- Al<sub>5</sub>InAs<sub>6</sub> (space group #164), Ge<sub>As</sub> (site 2 of 3), sublattice concentration 1/18: DFT (PBE) cell parameter a 3.848 Å, c-axis lattice parameter 18.38 Å, mean dopant–neighbour distance over the 6 closest atoms 2.710 Å, relative variation of the volume per atom 0.369 %
- AlIn<sub>4</sub>P<sub>3</sub>As<sub>2</sub> (space group #160), C<sub>P</sub> (next to 3 Al and 1 In), 11.1% C substitution: DFT (PBEsol) cell parameter a 4.081 Å, c-axis lattice parameter 51.01 Å, mean dopant–neighbour distance over the 4 closest atoms 2.112 Å, relative variation of the volume per atom -3.447 %
- Bi<sub>2</sub>MnTe<sub>4</sub> (space group #166): PBE+D3(BJ) cell parameter a 4.280 Å, c-axis lattice parameter 40.34 Å; vs observed: a = 4.309, c = 40.679 Å (10 K, neutron powder diffraction)
- MgSrF<sub>4</sub> (space group #123): DFT (PBEsol) cell parameter a 3.755 Å, c-axis lattice parameter 5.511 Å, D<sub>calc</sub> 4.017 g/cm^3, ⟨d<sub>NN</sub>⟩ 2.271 Å, average nearest-neighbor distance around Mg (CN = 8) 2.240 Å; vs observed: MgSrF4 (Cmcm): density = 3.9 g/cm³ (X-ray density, X-ray powder diffraction)